Simulation summary

Compound  Space group  Theory  Bulk elastic modulus [GPa]  measured
trigonal S4 Sn1 Ti1  P$\bar{3}$m1  r²SCAN+rVV10  39  -
monoclinic N18 Sc8 Ti9 Zn1  C2/m  r2SCAN  253  -
tetragonal Cd1 Hg2 Se4 Zn1  I$\bar{4}$2m  r²SCAN+rVV10  57  -
rhombohedral H1 Li4  R$\bar{3}$m  r2SCAN  18  -
hexagonal Cu1 Sc2 Si3  P$\bar{6}$m2  r2SCAN  109  -
Li4CuAgSb2  P-4m2  r2SCAN  53  -
CsBa4SrTa3Nb3O18  Pmm2  r2SCAN  186  -
tetragonal Nb1 O4 Rh1  I4$_1$md  r2SCAN  240  -
rhombohedral Cu2 O3  R$\bar{3}$c  r²SCAN+U  204  -
monoclinic Be5 C1 O5  Cm  r2SCAN  190  -
MgZr6Al3C8  Pm  r2SCAN  197  -
rhombohedral B1 O3 Y1  R32  r²SCAN+rVV10  149  B1 O3 Y1 (monoclinic pseudo-vaterite, C2/c): bulk modulus = 164 GPa (high-pressure powder XRD)